First-principles data

PET-OMat-S (machine-learned potential) run on Au2CuSn3 (P-3m1), +1.5% uniaxial strain along [0001], other dimensions held finished: strain energy per atom = 1.930 meV atom⁻¹, axial stress under uniaxial loading (tensile positive) = 1.803 GPa
DFT-PBEsol run on Li2ZrWO6 (R3) (remark: doubtful: it includes the strain energy of another functional's geometry) finished: formation energy = -2.62 eV per atom
DFT-PBE run on gamma-nickel orthosilicate, FM ordering finished: formation energy = -1.53 eV per atom [measured: Ni2SiO4 (Fd-3m): formation enthalpy = -1390 kJ/mol, or -2.058 eV/atom (powder, 298.15 K)]
rSCAN run on rhombohedral Hf₄TiC₂N₃ (R3m, No. 160), +1.5% axial strain along [0001] at fixed cross-section finished: density of states within about 0.2 eV of the Fermi energy = 0.253 states/eV per atom
DFT-PBEsol run on tetragonal Sr₂TiNbO₆ (P4/mmm, No. 123) finished: V/N = 12.4 Å³/atom
r2SCAN+D3(BJ)-ATM+SOC run on monoclinic ordered Sb₂Se₁.₅Te₁.₅ (C2/m, No. 12), at p = 6 GPa finished: V/N = 26.9 Å³/atom
DFT-PBE run on monoclinic ordered In₀.₅Ga₀.₅As (Cm, No. 8) finished: bulk modulus B0 = 54 GPa
DFT (r2SCAN) run on orthorhombic AuPd₉In₂ (Cmmm, No. 65), at p = 6 GPa (remark: doubtful) finished: density of states within about 0.4 eV of the Fermi energy = 0.717 states/eV per atom
DFT-PBEsol run on orthorhombic platinum silicide, +1% uniaxial deformation along [100] finished: lattice constant a = 5.641 angstrom, unit-cell parameter b = 3.594 angstrom, c = 5.899 angstrom, volumetric mass density = 12.39 g cm⁻³, average nearest-neighbour interatomic distance = 2.427 angstrom, shortest Pt nearest-neighbour distance = 2.427 angstrom [measured: PtSi (Pnma): a = 5.577 Å (diffraction, on the paper's own axes); unstrained PtSi (MnP type, Pnma): density = 12.394 g/cm³ (X-ray density)]
DFT-PBEsol run on zinc-blende gallium phosphide (F4̄3m, No. 216), under biaxial strain of -1% in the (110) plane finished: hole effective mass (harmonic mean over directions) = 0.213 m_0, strain energy per atom = 2.540 meV atom⁻¹, average in-plane stress (σxx + σyy)/2 (tensile > 0) = -1.909 GPa [measured: unstrained GaP (F-43m): hole mass = 0.6 m_e (weighted average)]
PET-OMat-S (machine-learned potential) run on orthorhombic IrNiCuAl₃ (Cmcm, No. 63) finished: V/N = 13.4 Å³/atom
SevenNet-0 (machine-learned potential) run on TiNbO4 (Cmmm), +3% biaxial strain in the (001) plane finished: V/N = 11.9 Å³/atom
DFT-PBEsol run on monoclinic Na₆BiSbO₈ (P2, No. 3), under biaxial strain of -4.5% in the (100) plane (remark: doubtful) finished: hole effective mass (harmonic mean over directions) = 4.180 m_0
DFT-PBE run on tetragonal SmCo₄P₂ (P4₂/mnm, No. 136) finished: V/N = 12.9 Å³/atom
DFT-PBE run on InGaO3 (R3c), R3 order with 100% unlike pairs finished: total energy with respect to the R3̄-ordered phase = 3.631 meV atom⁻¹
HSE06@PBE run on orthorhombic ordered Ge₁.₅Si₁.₅N₄ (Imm2, No. 44), +2.25% [001]/[010] shear strain finished: calculated energy gap = 3.21 eV